Calculated properties

[r²SCAN] ordered NaAl0.25Ga0.75O2 (#1): electron effective mass = 0.39 m_e
[v2-sregTM] Ta6HfRu (#47): density of states within about 0.4 eV of the Fermi level = 1.024 states/eV per atom
[GGA-PBEsol] HgGeH6 (#225): volume = 12.0 Å³/atom
[GGA-PBEsol] Ta5Ga6 (#65), at a pressure of 5 GPa: volume = 15.6 Å³/atom
[r²SCAN] Nb3MoRu2 (#123): elastic constant C44 = 77.24 GPa, Poisson's ratio (Hill average) = 0.349, longitudinal speed of sound in a polycrystal = 5.930 km/s, transverse speed of sound in a polycrystal = 2.854 km/s, elastic Debye temperature = 378.3 K
[HSE] Cs2CaZn2S4 (#12), at the lattice parameters of Cs2CaCd2S4: calculated band gap = 3.37 eV
[r²SCAN] Sb2Se3, sheet: electron affinity = 4.29 eV
[HSE] beta-cristobalite SiO2 (#122): elastic constant C33 = 91.68 GPa, elastic constant C44 = 23.99 GPa, Poisson's ratio (Hill average) = 0.060, longitudinal speed of sound in a polycrystal = 5.661 km/s, transverse speed of sound in a polycrystal = 3.874 km/s, elastic Debye temperature = 505.3 K [measured: SiO2 (P3121): Poisson's ratio 0.079 (295 K, Voigt-Reuss-Hill average of measured elastic constants); SiO2 (amorphous): longitudinal speed of sound 5.93 km/s, transverse speed of sound 3765 m/s (293 K, fused quartz), Debye temperature 495 K (from elastic constants, low-temperature limit)]